DFT results

[GGA-PBEsol] RuRh2CoAl4 (P4mm), -2.25% (001) biaxial strain: mean atomic volume = 12 A^3/atom
[GGA-PBE] ordered KTa0.5Nb0.5O3 (P4/mmm), +2% (001) biaxial strain: mean atomic volume = 13 A^3/atom
[GGA-PBEsol] PtFe (P4/mmm), lattice fixed to that of NiFe (remark: without LO-TO splitting): highest optical phonon frequency at Γ = 355 cm-1
[PET-MAD-S 1.6+D3(BJ) (machine-learned potential)] ordered InP0.5As0.5 (P-4m2), -0.8% (110) biaxial strain (remark: without LO-TO splitting): highest optical phonon frequency at Γ = 303 cm-1
[PET-OMAD-S (machine-learned potential)] ordered Zr0.4Ti0.6N (C2/m), -0.75% (001) biaxial strain: mean atomic volume = 10 A^3/atom
[r²SCAN] Hf2Zr2C3N (R-3m): E_f = -1.4 eV atom⁻¹
[GGA-PBEsol] Mg3Zn2CdO6 (P31m): Voigt–Reuss–Hill shear modulus = 37.27 GPa, Hill-averaged Young's modulus = 101.8 GPa, single-crystal elastic constant C11 = 180.6 GPa, single-crystal elastic constant C12 = 107.1 GPa, single-crystal elastic constant C13 = 98.25 GPa
[r²SCAN] cubic TiH2 (remark: doubtful: the cell is unstable against strain in DFT): single-crystal elastic constant C11 = 104.4 GPa, single-crystal elastic constant C12 = 171.2 GPa, single-crystal elastic constant C44 = -37.95 GPa
[GW (G0W0 from LDA)] rock salt RbI: computed minimum direct band gap = 5.882 eV; vs experiment: band gap 6.1 eV (rocksalt)
[GFN1-xTB (tight binding)] ordered Ge0.875Si0.125C (P3m1): mean atomic volume = 13 A^3/atom
[Stillinger-Weber (force field)] ordered HgSe0.5Te0.5 (P3m1), lattice fixed to that of Cd2SeTe: bulk modulus = 47 GPa
[GGA-PBE] InGaAlAs3 (P3m1) (remark: doubtful): Voigt–Reuss–Hill shear modulus = 30.03 GPa, Hill-averaged Young's modulus = 76.49 GPa, single-crystal elastic constant C11 = 98.86 GPa, single-crystal elastic constant C12 = 41.81 GPa, single-crystal elastic constant C13 = 27.90 GPa, single-crystal elastic constant C33 = 114.2 GPa